According to LDA, CuGaCr4S8 (F-43m) has a net magnetization of 0.84 Bohr magnetons per atom.
According to LDA+U, α-PbO2-type tin dioxide has a volume of 11.9 Å3/atom. When SnO2 (P42/mnm) is measured, the volume is 11.91 Å³/atom (diffraction).
According to GGA-PBE, Ga3Al2N5 (I-4m2) (+1% uniaxial strain along [001]) has a hole conductivity effective mass (directional harmonic mean) of 0.499 mₑ, a strain energy per atom of 0.571 meV per atom and a uniaxial stress (tension positive) of 1.693 GPa.
According to GGA-PBE, Fe7Co (Im-3m, #229) (-3% strain along [110], no Poisson relaxation) has an average nearest-neighbor distance of 2.411 Å, a minimum first-shell distance around Fe of 2.411 Å and a longest center-to-vertex distance in the Fe coordination polyhedron of 2.460 Å.
At the GGA-PBEsol level, Co5Cu3 (Fmm2, #42) (-1.5% biaxial strain parallel to (010)) shows a lattice constant a of 4.854 Å, a b lattice parameter of 8.214 Å, a c-axis lattice parameter of 8.450 Å, a crystallographic density D_x of 9.568 g/cm3, an average nearest-neighbor distance of 2.424 Å and a minimum first-shell distance around Cu of 2.416 Å.
According to GGA-PBE, cubic GeTe (Fm-3m) (-1.5% biaxial strain in the (001) plane) has an average in-plane stress (σ_xx + σ_yy)/2 (tensile > 0) of -2.354 GPa.
According to HSE06, NaScO2 (I41/amd) (at 6 GPa) has a calculated electronic band gap of 5.33 eV.
At the LDA level, ordered Ga0.5Al0.5Sb (Cm, #8) shows a volume of 28.1 Å3/atom.
According to GGA-PBEsol, beta-copper pyrophosphate (at p = 6 GPa) has a D(E) averaged from about 0.4 eV below to about 0.4 eV above E_F of 0.208 states/eV per atom, a spin polarisation of the electronic states near the Fermi level of -41.22 % and a largest on-site spin moment of 0.622 μB.
According to r2SCAN+rVV10, ordered Zn0.5Hg0.5I2 (P-4m2, #115) has a formation enthalpy of -0.76 eV per atom.
According to SevenNet-l3i5 (machine-learned potential), Re4Ag (I4/mmm, #139) has an incompressibility of 278 GPa.
According to r²SCAN, CoNi3Si8 (Pmmm, #47) (+3.38% [001]/[100] shear strain) has a D(E) averaged from about 0.4 eV below to about 0.4 eV above E_F of 0.152 states/eV per atom.
According to GGA-PBE, Li9Ge4 (P63/mmc, #194) (+2.4% uniaxial strain parallel to [0001]) has a lattice constant a of 4.478 Å, a c-axis lattice parameter of 24.37 Å, a crystallographic density D_x of 2.770 g/cm3, an average nearest-neighbor distance of 2.641 Å, a minimum first-shell distance around Ge of 2.443 Å and a longest center-to-vertex distance in the Ge coordination polyhedron of 3.224 Å. In the lab, unstrained Li9Ge4 (Cmcm) shows a density of 2.71 g/cm³ (single crystal, X-ray density, X-ray diffraction).
At the SevenNet-0 (machine-learned potential) level, rock-salt NbC (Fm-3m) shows an incompressibility of 295 GPa. Experimentally, it has a bulk modulus of 307 GPa (initial value from lattice parameter compression, shock-based marker pressure scale, high-pressure X-ray diffraction).
According to revPBE, CsCl-type SbIn has a volume of 27.9 Å3/atom. In experiments on SbIn (F-43m), the volume is 34.12 Å³/atom (diffraction).
According to GGA-PBEsol, zinc-blende CdTe (F-43m) (remark: without LO-TO splitting) has a maximum zone-center phonon frequency (no LO-TO splitting) of 142 cm-1. In the lab, it shows a highest zone-centre phonon of 141 cm⁻¹ (Raman scattering).
At the GGA-PBEsol level, CaPd2Ge2 (I4/mmm, #139) (at p = 8 GPa) shows a D(E) averaged from about 0.2 eV below to about 0.2 eV above E_F of 0.527 states/eV per atom.
According to vdW-DF, fcc iridium (Fm-3m, #225) has a volume of 15.1 Å3/atom. Measurements on Ir (Fm-3m) find a volume of 14.15 Å³/atom (diffraction).
At the WC level, rhombohedral barium titanate (R3m, #160) (+1.6% biaxial strain in (10-10), no Poisson relaxation) (remark: doubtful) shows a hole conductivity effective mass (directional harmonic mean) of 1.335 mₑ.
According to r²SCAN, YPb3 (Pm-3m, #221) has a ν_VRH of 0.414.
According to GGA-PBE, FePd6Au (P4/mmm, #123) (+1.5% biaxial strain parallel to (110)) has a D(E) averaged from about 0.2 eV below to about 0.2 eV above E_F of 0.994 states/eV per atom, a spin polarisation of the electronic states near the Fermi level of -33.44 %, a largest on-site spin moment of 3.309 μB, a strain energy per atom of 5.557 meV per atom and an average in-plane stress (σ_xx + σ_yy)/2 (tensile > 0) of 3.836 GPa.
According to WC, cubic SrNbO3 (-1.5% strain along [110], no Poisson relaxation) (remark: doubtful) has a D(E) averaged from about 0.2 eV below to about 0.2 eV above E_F of 0.242 states/eV per atom.
According to PBE+D3(BJ), Bi2Te2Se (R3m, #160) (+1.6% uniaxial strain parallel to [1-100]) has an average lateral strain of -0.533 %.
At the GW (G0W0 from PBE) level, Pb2HfTiO6 (P4mm, #99) shows a calculated smallest valence-to-conduction band gap at the same k-point of 3.259 eV.